DFT results

DFT (r2SCAN) run on hcp Hf finished: V/N = 22.5 Å³/atom [expt.: volume = 22.35 Å³/atom (diffraction)]
DFT (PBEsol) run on Sr4SeS3 (space group Pm-3m) finished: density = 3.967 g/cc, mean nearest-neighbour (NN) spacing = 3.019 Å, lattice constant a = 6.037 Å, avg. distance from S to its 6 NNs = 3.019 Å, avg. distance from Se to its 6 NNs = 3.019 Å
SevenNet-0 (machine-learned potential) run on YSe (space group Fm-3m), on the lattice of YS (remark: without LO-TO splitting) finished: ω_max(Γ) = 222 cm^-1
hybrid DFT (HSE06) run on cubic FeVSb, external pressure of 2 GPa finished: computed electronic band gap = 1.39 eV
DFT (PBEsol) run on pyrite-type RhSe₂ (space group Pa-3), constrained to the OsSe₂ lattice finished: mean nearest-neighbour (NN) spacing = 2.464 Å, average distance from the Rh site to its 6 nearest neighbors = 2.464 Å
GW (G0W0 from PBEsol) run on CuAu-ordered GaInP₂, (001) biaxial strain, ε = +3% finished: computed min. direct gap = 1.410 eV [expt.: unstrained Ga0.5In0.5P (alloy, F-43m): band gap = 1.9 eV (298 K, direct, disordered, lattice-matched to GaAs, spectroscopic ellipsometry)]
DFT (PBEsol) run on fluorite-type NbH2 (space group Fm-3m), -2.4% uniaxial strain along [001] finished: bulk resistivity at room temperature = 11.5 μΩ cm
HSE06@PBE run on CdHgS₂ (space group P3m1), constrained to the HgZnS₂ lattice finished: computed min. direct gap = 1.377 eV